Computed values

TiNbO4 [I-4m2], +2.25% shear strain between [100] and [001] by SCAN -> density of states within about 0.2 eV of the Fermi level 0.432 states/eV per atom, spin polarisation near the Fermi level 74.41 %, largest spin moment on one atom 0.473 μB
AgAu [P-6m2] by WC (remark: doubtful) -> density of states within about 0.2 eV of the Fermi level 0.292 states/eV per atom
MoN2Ru2Zr [P4mm], at a pressure of 8 GPa by SCAN -> density of states within about 0.2 eV of the Fermi level 0.759 states/eV per atom
Pb2ZrRuO6 [R3m], on the lattice of Pb2ZrSnO6 by PBE -> density of states within about 0.2 eV of the Fermi level 0.337 states/eV per atom, spin polarisation near the Fermi level -99.25 %
GePb3Sn2 [Imm2], under biaxial strain of +3% in the (010) plane by PBEsol -> density of states within about 0.2 eV of the Fermi level 0.225 states/eV per atom, energy relative to the unstrained cell 12.87 meV/atom, mean in-plane stress, positive in tension 1.911 GPa
VMoC [P3m1] by r2SCAN -> density of states within about 0.2 eV of the Fermi level 0.473 states/eV per atom, mean Fermi velocity 4.843 10⁵ m/s
NNi2V2 [P4/mmm] by LDA -> density of states within about 0.2 eV of the Fermi level 1.095 states/eV per atom
Ag2AuSn [P-6m2] by PBEsol (remark: doubtful) -> density of states within about 0.2 eV of the Fermi level 0.314 states/eV per atom, mean Fermi velocity 10.55 10⁵ m/s
Mo3Ni [Pm-3m], lattice fixed to that of Fe3Ni by PBEsol (remark: doubtful) -> density of states within about 0.2 eV of the Fermi level 0.534 states/eV per atom
GeSSe [P3m1] by optB86b-vdW -> density of states within about 0.2 eV of the Fermi level 0.216 states/eV per atom
CuS [Fm-3m], lattice fixed to that of CuSe by AM05 -> density of states within about 0.2 eV of the Fermi level 0.613 states/eV per atom, mean Fermi velocity 6.799 10⁵ m/s
Cu by PBE -> density of states within about 0.2 eV of the Fermi level 0.306 states/eV per atom, mean Fermi velocity 10.87 10⁵ m/s, shear modulus (Hill average) 49.46 GPa, Young's modulus (Hill average) 132.5 GPa, elastic constant C11 171.9 GPa, elastic constant C12 120.7 GPa [experiment: shear modulus = 44 GPa (approximate), Young's modulus = 123 GPa (approximate), C11 = 168.4 GPa (fcc), C12 = 123 GPa (fcc, single crystal, 298 K)]
AgZn [Pm-3m], lattice fixed to that of MnZn by LDA -> density of states within about 0.2 eV of the Fermi level 0.207 states/eV per atom, mean Fermi velocity 14.91 10⁵ m/s
Au by AM05 -> density of states within about 0.2 eV of the Fermi level 0.282 states/eV per atom, mean Fermi velocity 13.40 10⁵ m/s, shear modulus (Hill average) 24.78 GPa, Young's modulus (Hill average) 70.96 GPa, elastic constant C11 191.8 GPa, elastic constant C12 164.6 GPa [experiment: shear modulus = 28 GPa (fcc, polycrystal), Young's modulus = 78 GPa (fcc), C11 = 187 GPa (fcc, single crystal), C12 = 163.8 GPa (single crystal)]
Al2GeO6Si [P-6m2], at a pressure of 3 GPa by r2SCAN -> density of states within about 0.2 eV of the Fermi level 0.156 states/eV per atom
CaPd2Ge2 [I4/mmm], on the lattice of CaCo2Ge2 by PBE -> density of states within about 0.2 eV of the Fermi level 0.569 states/eV per atom
WC-type NNb by PBE+SOC -> density of states within about 0.2 eV of the Fermi level 0.116 states/eV per atom
BaBi2V [I4/mmm] by r2SCAN -> density of states within about 0.2 eV of the Fermi level 0.699 states/eV per atom, largest spin moment on one atom 2.414 μB
CdMg2S4Sn [P4/mmm] by r2SCAN -> density of states within about 0.2 eV of the Fermi level 0.059 states/eV per atom
Hf2N [P42/mnm] by PBEsol -> density of states within about 0.2 eV of the Fermi level 0.422 states/eV per atom
Si2Sn [P-3m1], lattice fixed to that of GeSi2 by PBE -> density of states within about 0.2 eV of the Fermi level 0.122 states/eV per atom
AgCuSn8 [C222] by r2SCAN -> density of states within about 0.2 eV of the Fermi level 0.399 states/eV per atom
D022 VPt3 [I4/mmm] by PBE (remark: not the ground state) -> density of states within about 0.2 eV of the Fermi level 0.932 states/eV per atom, mean Fermi velocity 3.016 10⁵ m/s, spin polarisation near the Fermi level 32.60 %, largest spin moment on one atom 0.705 μB, Drude plasma energy (mean over directions) 4.477 eV, Drude plasma energy (in the basal plane) 4.473 eV [experiment: VPt3 (phase not stated): ordered moment = 1 μB (for V, 1.7 K, atomically ordered)]
CoCuC2 [Amm2], at 4.5 GPa by RPBE (remark: doubtful: the run may have ended in a false, metastable or unconverged electronic or spin state) -> density of states within about 0.2 eV of the Fermi level 0.569 states/eV per atom, mean Fermi velocity 2.932 10⁵ m/s
cubic Laves phase Fe2Zr by r2SCAN -> density of states within about 0.2 eV of the Fermi level 0.574 states/eV per atom, spin polarisation near the Fermi level 5.85 %, shear modulus (Hill average) 85.70 GPa, Young's modulus (Hill average) 212.2 GPa, elastic constant C11 232.4 GPa, elastic constant C12 86.32 GPa [experiment: shear modulus = 75.6 GPa (C15 Laves, polycrystal, corrected for porosity, ultrasonic pulse-echo), Young's modulus = 186 GPa (polycrystal, sound velocities)]
Ta3TiC4 [Pm-3m] by PBEsol -> density of states within about 0.2 eV of the Fermi level 0.293 states/eV per atom
CuHgMg2O4 [R3m] by LDA -> density of states within about 0.2 eV of the Fermi level 0.248 states/eV per atom, spin polarisation near the Fermi level -82.00 %, largest spin moment on one atom 0.544 μB
NiAs-type PtSn [P63/mmc], -1.5% uniaxial strain along [0001], other dimensions held by r2SCAN -> density of states within about 0.2 eV of the Fermi level 0.342 states/eV per atom, mean Fermi velocity 10.73 10⁵ m/s, energy relative to the unstrained cell 4.740 meV/atom, uniaxial stress, positive in tension -4.989 GPa
Li2LaIn [Fm-3m], on the lattice of Li2MgIn by PBE -> density of states within about 0.2 eV of the Fermi level 0.223 states/eV per atom, mean Fermi velocity 3.809 10⁵ m/s
InAgO [Cmme] by PBE -> density of states within about 0.2 eV of the Fermi level 0.062 states/eV per atom
AgCuIn [Imma] by r²SCAN+rVV10 -> density of states within about 0.2 eV of the Fermi level 0.260 states/eV per atom
Co2OS [P-6m2] by PBEsol (remark: doubtful) -> density of states within about 0.2 eV of the Fermi level 0.616 states/eV per atom